Compound	Symmetry	Functional	Theoretical band gap [eV]	lab value
monoclinic CsLi₃TiS₄	P2₁/m	HSEsol	3.43	-
tetragonal MgTe	P4₂/mmc	HSE06	0.72	MgTe (phase not stated): band gap = 3.49 eV
tetragonal Ba₄Sc₃O₁₀	I4/mmm	r2SCAN	0.00	-
rhombohedral perovskite LaCuO₃	-	r2SCAN	0.45	-
Ba4Mn3O10	Cmce	HSE06	3.68	-
β-Li₃PO₄	-	GW (G0W0@r2SCAN)	9.90	Li3PO4 (Pnma): optical gap = 8.37 eV (single crystal, 78 K, optical absorption edge at K = 100 cm-1)
ZrTi3Nb2Mn12	P-62m	r2SCAN	0.00	-
monoclinic LaScSiO₅	C2/c	r2SCAN	4.86	-